DFT results

TiHf3C2S2 [P-3m1, #164], P-3m1 ordering, 20% unlike pairs
functional: r2SCAN meta-GGA
mean atomic volume: 14 Å³/atom

In2Al2NAs3 [P3m1]
functional: DFT (PBEsol)
mean atomic volume: 22 Å³/atom

Ti3Hf2CN4 [I4mm, #107], biaxially strained by -2% in the (110) plane
functional: CHGNet 0.3.0 (machine-learned potential)
mean atomic volume: 10 Å³/atom

cubic perovskite thallium manganese fluoride, uniaxially strained by +2% along [001]
functional: MACE-MPA-0 (machine-learned potential)
mean atomic volume: 16 Å³/atom

Bi2CdO6 [C2/m, #12]
functional: DFT (PBEsol)
mean atomic volume: 13 Å³/atom
expt.: Bi2CdO6 (P321): volume 13.93 Å³/atom (diffraction)

cassiterite (tin dioxide), uniaxially strained by +1.6% along [110]
functional: rigid-ion Morse (force field)
mean atomic volume: 12 Å³/atom
expt.: unstrained SnO2 (P42/mnm): volume 11.91 Å³/atom (diffraction)

GaAgMgBa [R3m, #160], uniaxially strained by +1.2% along [0001]
functional: N12
mean atomic volume: 28 Å³/atom

C6H14N2Te10 [P-1, #2]
functional: r2SCAN+D3(BJ)
mean atomic volume: 18 Å³/atom

CrB2 (chromium diboride) [R-3m, #166], biaxially strained by +1.2% in the (10-10) plane
functional: r2SCAN meta-GGA
mean atomic volume: 8 Å³/atom
expt.: unstrained CrB2 (P6/mmm): volume 7.82 Å³/atom (diffraction)

Cd5OTe4 [I-4m2, #119]
functional: DFT (PBEsol)
mean atomic volume: 29 Å³/atom

MoHfCa3O7 [I4mm, #107]
functional: MACE-MPA-0 (machine-learned potential)
mean atomic volume: 14 Å³/atom

gamma-silicon nitride, uniaxially strained by +1.6% along [110]
functional: HSE06 hybrid DFT
mean atomic volume: 8 Å³/atom
expt.: unstrained Si3N4 (P63/m): volume 10.40 Å³/atom (295 K, diffraction)

CuPt6Cr [Fm-3m, #225]
functional: PET-OMat-S (machine-learned potential)
mean atomic volume: 15 Å³/atom

La2BaO4 [Cmcm, #63]
functional: SevenNet-l3i5 (machine-learned potential)
mean atomic volume: 19 Å³/atom

TiZnH6 [R-3m, #166]
functional: DFT (PBEsol)
mean atomic volume: 6 Å³/atom

Se (selenium) [R-3m, #166], at p = 4 GPa
functional: HSE06+D3(BJ)
mean atomic volume: 22 Å³/atom
expt.: Se (P21/c) at ambient pressure: volume 29.25 Å³/atom (150 K, diffraction)

AgCoLa2 [P2_1/m, #11], uniaxially strained by +1.5% along [010]
functional: r2SCAN meta-GGA
mean atomic volume: 25 Å³/atom

Ge3ZrO8 [P-42m]
functional: r2SCAN meta-GGA
mean atomic volume: 10 Å³/atom

stannite copper zinc germanium selenide
functional: SCAN
mean atomic volume: 22 Å³/atom
expt.: volume 21.73 Å³/atom (diffraction)

SnAu [R-3m]
functional: DFT (PBEsol)
mean atomic volume: 22 Å³/atom
expt.: SnAu (P63/mmc): volume 22.35 Å³/atom (diffraction)

Nb3P4 [Immm]
functional: optB86b-vdW
mean atomic volume: 16 Å³/atom

Ni6TaSb [P4/mmm, #123]
functional: HSE06 hybrid DFT
mean atomic volume: 12 Å³/atom

AlIrTiCa [P-42m, #111]
functional: PET-OMAD-S (machine-learned potential)
mean atomic volume: 17 Å³/atom

ZnCuPt2 [Fm-3m, #225]
functional: DFT (PBEsol)
mean atomic volume: 14 Å³/atom